Simulation summary

With DFT-PBE, we obtain for Mg4HfSiO8 (space group C2/m) (-2% uniaxial strain along [010]) an atomic volume of 10.9 Å³ per atom.
With MACE-MPA-0 (machine-learned potential), we obtain for Ti6AlSiC4 (space group P-6m2) (-1.5% biaxial strain in the (0001) plane) an atomic volume of 12.1 Å³ per atom.
Calculations on InAlSe3 (space group C2/m) (+4.5% uniaxial strain along [100]) with SevenNet-0 (machine-learned potential) yield an atomic volume of 25.2 Å³ per atom.
With GFN1-xTB (tight binding), we obtain for W2MoS6 (tungsten molybdenum sulfide) (space group Cm) (-1.2% isotropic strain within the (001) plane) an atomic volume of 16.7 Å³ per atom.
With DFT-PBE, we obtain for rock-salt LiH (-1% isotropic strain within the (111) plane) an atomic volume of 8.0 Å³ per atom. In experiments on unstrained LiH (Fm-3m), the volume is 8.16 Å³/atom (diffraction).
With DFT-PBE, we obtain for Ni4B3 (nickel boride) (space group C2/c) (-2% isotropic strain within the (100) plane) an atomic volume of 8.3 Å³ per atom. Experiment gives unstrained Ni4B3 (C2/c) a volume of 8.52 Å³/atom (diffraction).
With DFT-PBEsol, we obtain for half-Heusler NbCoSn (-0.75% isotropic strain within the (001) plane) an atomic volume of 16.9 Å³ per atom. As measured, unstrained NbCoSn (F-43m) has a volume of 17.57 Å³/atom (diffraction).
With DFT-PBE, we obtain for MgCd3Zn4O8 (magnesium cadmium zinc oxide) (space group P3m1) (+1% uniaxial strain parallel to [0001]) an atomic volume of 14.1 Å³ per atom.
Calculations on ZrSSe (space group P63mc) with optB88-vdW yield an atomic volume of 24.3 Å³ per atom.
With DFT (r2SCAN), we obtain for CaLaAuSi3 (calcium lanthanum gold silicide) (space group Amm2) an atomic volume of 22.0 Å³ per atom.
Calculations on the Ni-Al compound Ni3Al4 (space group C2/m) (-0.8% uniaxial strain parallel to [100]) with DFT-PBEsol yield an atomic volume of 14.0 Å³ per atom.
Calculations on TaW5N6 (tantalum tungsten nitride) (space group Pm) (-0.8% isotropic strain within the (001) plane) with PET-OMat-S (machine-learned potential) yield an atomic volume of 10.4 Å³ per atom.